First-principles data

Cu2Ni (space group P-3m1) was studied in r2SCAN+SOC, where its calculated band gap equals 0.00 eV. L12 NbRu3 (+1.2% [110] uniaxial strain) was studied in SCAN, where its calculated band gap equals 0.00 eV. Experiment gives unstrained NbRu3 (phase not stated) a band gap of 0 eV (a metal, no gap). Within HSE06, LuN2Y (space group P-3m1, #164) (at p = 16 GPa) is found to have a calculated band gap of 0.76 eV. N4SrTi2Zn (space group P4mm, #99) was studied in HSE06, where its calculated band gap equals 1.06 eV. Within HSE06, strontium difluoride (space group P4/nmm, #129) is found to have a calculated band gap of 8.74 eV. Al4CoMnO8 (space group F-43m, #216) was studied in r2SCAN (remark: not the ground state), where its calculated band gap equals 2.16 eV. As3Bi2Ga4In (space group R3m, #160) (using the InGa4As3Sb2 cell parameters) was studied in r2SCAN, where its calculated band gap equals 0.00 eV. Within HSE06, Ag4Cu4Ru (space group I4/mmm, #139) is found to have a calculated band gap of 0.00 eV. Within TASK, AgRhSnTi (space group F-43m, #216) is found to have a calculated band gap of 0.00 eV. Within PBEsol+DMFT, MoTa2Ti (space group F-43m, #216) is found to have a calculated band gap of 0.00 eV. Within DD-RSH-CAM, BCuS2 (space group P2_1, #4) (under uniaxial strain of +1.5% in the [001] direction, other dimensions fixed) is found to have a calculated band gap of 2.57 eV. As measured, unstrained BCuS2 (I-42d) has a band gap of 3.61 eV (powder, UV-Vis diffuse reflectance). ReFe2Si3 (space group Cmmm) was studied in HSE12s, where its calculated band gap equals 0.00 eV. Within LDA, K2Na2PoS (space group P4/nmm) is found to have a calculated band gap of 1.22 eV. Within HSE06, C3Hf4O (space group R-3m, #166) (using the Ti4C3O cell parameters) is found to have a calculated band gap of 0.00 eV. Ag2GeSiTe4 (space group Fmm2, #42) was studied in HSEsol, where its calculated band gap equals 0.47 eV. Within HSE06, rock-salt cadmium monoxide (-3% [001] uniaxial strain) (remark: doubtful) is found to have a calculated band gap of 0.78 eV. In the lab, unstrained CdO (Fm-3m) shows an optical gap of 2.2 eV. Ag2CdGa2S8Zn3 (space group P1, #1) (+1.5% [010] uniaxial strain) was studied in r2SCAN, where its calculated band gap equals 1.98 eV. In3PAs2 (space group Cm) was studied in HISS (remark: doubtful: the k-mesh, or the interpolation on it, may be too coarse), where its calculated band gap equals 0.96 eV. Experiment gives In3PAs2 (alloy, F-43m) a band gap of 0.7 eV (0 K, transmission edge and photoluminescence). Within r2SCAN, IrLa4O7 (space group C2/m, #12) (at p = 6 GPa) is found to have a calculated band gap of 0.00 eV. Cd3MnTe4 (space group R3m, #160) (ferromagnetically ordered) was studied in LDA, where its calculated band gap equals 0.24 eV. Within HSE06, PbTh (space group Pm-3m, #221) is found to have a calculated band gap of 0.00 eV. Within r2SCAN+D3(BJ), C26H18Se2 (space group P-1, #2) is found to have a calculated band gap of 2.05 eV. Within HSE06, Se2SnSr (space group Cm, #8) is found to have a calculated band gap of 0.82 eV. Pb5MgSe3Te3 (space group P3m1) was studied in EV93, where its calculated band gap equals 0.78 eV.